| formula | symmetry | case | measured | theory | remark | ionisation energy [eV] |
|---|---|---|---|---|---|---|
| (110)-oriented PbCO2Cl surface | C2/m | film thickness 16.6 Å | - | hybrid DFT (HSE06) | - | 7.4 |
| zinc bromide (ZnBr2) | - | 2D form | - | DFT-PBEsol | - | 6.9 |
| ordered HfSe0.5Te1.5 | Pm | 2D form, layer count 3 | - | HSE06+D3(BJ) | doubtful | 5.0 |
| (100)-oriented NaBTiO4 surface | I-4 | film thickness 7.4 Å | - | HISS | - | 6.7 |
| lanthanum dititanate (La2Ti2O7) | - | (110) surface slab, thickness ≈ 12 Å, indices referred to the ordered cell, S substituted for the outermost O | - | hybrid DFT (HSE06) | - | 7.1 |
| (100)-oriented Cs2N3Br surface | P4/mbm | film thickness 9.4 Å | - | DFT-PBEsol | - | 5.1 |
| InAlCl6 | C2 | sheet, 3 layers | - | r²SCAN+D3(BJ) | - | 8.3 |
| LiPoO2Br | P21/m | (010) surface, 4.1 Å film | - | r²SCAN+rVV10 | - | 6.9 |
| NaAuSe2 | P21/c | (010) surface, 16.7 Å film | - | vdW-DF-cx | - | 4.6 |
| (110)-oriented zinc-blende ZnTe surface | - | film thickness 17.1 Å | ionisation energy = 5.76 eV ((110) face) | DFT (LDA) | - | 5.2 |
| Sb2AsS2 | C2/m | 2D form, layer count 2 | - | HSE06+D3 | - | 4.7 |
| (110)-oriented TaTlRa2O6 surface | Fm-3m | film thickness 9.0 Å | - | DFT (r2SCAN) | - | 5.7 |
| HfCu2Se3 | P21/m | 2D form, 1 layer thick | - | rVV10 | - | 4.9 |
| (100)-oriented Tl2BeSiTe4 surface | I-42m | film thickness 12.5 Å | - | HISS+SOC | - | 5.9 |
| (100)-oriented Sn2Si5 surface | C2/m | H-passivated thin film, t = 16.4 Å | - | HISS | - | 5.0 |
| (010)-oriented TlCNS surface | Pbcm | film thickness 6.7 Å | - | hybrid DFT (HSE06) | - | 6.4 |
| (11-20)-oriented ordered Mg0.2Hg0.4Zn0.4Te surface | R3m | film thickness 4.5 Å | - | HISS | - | 6.1 |
| (110)-oriented AuScBaTe3 surface | Cmcm | film thickness 4.2 Å | - | hybrid DFT (HSE06) | doubtful: the cells may differ in a second way, such as a distortion that only some of them made, so their differences needn't come from the stated change | 4.8 |
| CdVI4 | - | neutral vanadium vacancy (Vac_V) in a sheet, 36-atom supercell | - | hybrid DFT (HSE06) | - | 6.4 |
| germanium ditelluride (GeTe2) | C2/c | (001) facet, film thickness 20.1 Å | - | HSE12s | doubtful: this k-mesh is coarse for a metal | 5.7 |
| antimony selenide (Sb2Se3) | P21/m | (010) facet, film thickness 8.0 Å | Sb2Se3 (orthorhombic, Pbnm setting, Pnma): ionisation energy = 5.13 eV ((100) face, XPS valence band edge and secondary electron cut-off) | hybrid DFT (HSE06) | - | 5.5 |
| NaAuO2 | Cmcm | (100) surface, 3.6 Å film | - | DFT (LDA) | - | 5.1 |
| yttrium fluoroselenide (YSeF) | P63/mmc | (11-20) facet, film thickness 5.9 Å | - | HISS | - | 6.8 |
| (010)-oriented perovskite bismuth indate surface | Pna21 | film thickness 11.3 Å | - | HSEsol | - | 6.4 |
| (11-20)-oriented ordered In0.5Ga0.5As0.25Sb0.75 surface | P3m1 | film thickness 4.4 Å | - | hybrid DFT (HSE06) | - | 5.5 |
| Sn2CdO2Br2 | - | 2D form | - | DFT-PBEsol | - | 5.8 |
| (110)-oriented CaSrGe surface | F-43m | film thickness 5.2 Å | - | DFT (r2SCAN) | - | 2.9 |
| (110)-oriented HfCu2Se2Te surface | C2/m | film thickness 7.7 Å | - | DFT (r2SCAN) | - | 5.4 |
| In3AsS3 | Cm | (010) surface, 8.1 Å film | - | HSE03 | - | 6.4 |
| (11-20)-oriented Cs3F2Cl surface | P-3m1 | film thickness 11.0 Å | - | DFT (LDA) | - | 5.3 |
| RbPS3 | Immm | (110) surface, 21.4 Å film | - | hybrid DFT (HSE06) | - | 5.9 |
| (100)-oriented CuBaPS4 surface | I-4 | film thickness 10.1 Å | - | DFT (r2SCAN) | - | 5.1 |